First-principles data

- CHf₄N (I-4m2): MACE-MPA-0 (machine-learned potential) (remark: without LO-TO splitting) top optical phonon 519 cm-1
- Ce₂CuMnSi₄ (Amm2): PET-OMat-S (machine-learned potential) (remark: without LO-TO splitting) top optical phonon 388 cm-1
- SiTaTi (P4/nmm), fixed ZrTiSi cell: HSE06 computed band gap 0.00 eV
- Ta2WMoN4 (P3m1), at 2 GPa: r²SCAN lattice constant a 2.878 Å, lattice constant c 11.60 Å, density 13.92 g/cm³, mean distance to the nearest neighbour 2.175 Å, shortest distance from Mo to its first shell of neighbours 2.189 Å, longest distance from Mo to its first shell of neighbours 2.274 Å
- fluorotribromomethane (CBr₃F) (Pnma), under 6 GPa: HSE06+BSE binding energy of the lowest direct exciton 1.210 eV, energy of the lowest bright exciton 3.958 eV, refractive index at 589 nm with excitons 2.099
- In4PAsSb2 (Aem2), at 0.5 GPa: r2SCANh computed band gap 0.54 eV
- Ba3Sc2Bi4 (C2/m), +1.5% biaxial strain in the (100) plane, other dimensions held: GGA-PBEsol (remark: doubtful: the gap is so narrow that the bands may be inverted) mean electron mass 0.71 m_e
- FeGa₅Ru₄ (P4/mmm): MGGAC computed band gap 0.00 eV
- Ge₂SSeY₄ (R3m): GGA-PBEsol volume 23.8 Å³/atom
- MnTiCl6 (R-3), +2.25% shear strain between [11-20] and [0001]: HLE17 largest spin moment on one atom 4.614 μB
- Co₉MoTa₂ (R3m): EAM (force field) volume 12.2 Å³/atom
- Br₆GaRb (P1): GGA-PBEsol computed band gap 2.25 eV
- monteponite (cadmium monoxide), (110) in-plane biaxial strain of -1%: HSE06 volume 12.9 Å³/atom; vs lab value: unstrained CdO (Fm-3m): volume 12.95 Å³/atom (diffraction)
- BaPt₂Si (P6₃/mmc): HISS volume 22.7 Å³/atom
- In2PSb (P-4m2), at 1.5 GPa: vdW-DF3-opt2 mean Fermi velocity 9.649 10⁵ m/s
- Ag₂AlCu₄ (R3m): GGA-PBEsol volume 13.6 Å³/atom
- silver aluminium diselenide (AgAlSe₂) (P-4m2): GGA-PBEsol volume 24.1 Å³/atom; vs lab value: AgAlSe2 (I-42d): volume 23.83 Å³/atom (diffraction)
- RbNaIrF6 (P312): PBEsol+SOC (remark: doubtful) net moment 0.04 μB/atom
- Ni2In-type barium difluoride, under 16 GPa: HSE06+BSE reflectance at 589 nm 7.738 %, refractive index at 589 nm 1.771, refractive index at 193 nm 2.027, extinction coefficient at 193 nm 0.000; vs lab value: BaF2 (Fm-3m) at ambient pressure: refractive index 1.49 (at 325 nm)
- scandium orthoniobate (ScNbO₄) (Cmmm), +1.6% uniaxial deformation along [100], cell otherwise fixed: LDA computed band gap 1.93 eV; vs lab value: unstrained ScNbO4 (monoclinic wolframite-type, P2/c): band gap 4.8 eV (powder, UV-vis diffuse reflectance)
- La2Mo2Al2C (C2/m): MACE-MPA-0 (machine-learned potential) bulk modulus 90 GPa
- Hf2TiIrO8 (C2/m): vdW-DF2 net moment 0.08 μB/atom
- O₃Sc₈Te (I4mm): MACE-MPA-0 (machine-learned potential) lowest optical phonon at the zone centre (negative if imaginary) 50.36 cm⁻¹
- Pb3SnSeTe2S (Pmm2), +1.6% biaxial strain in the (001) plane, other dimensions held: rMS-RPBEl computed smallest direct gap 0.258 eV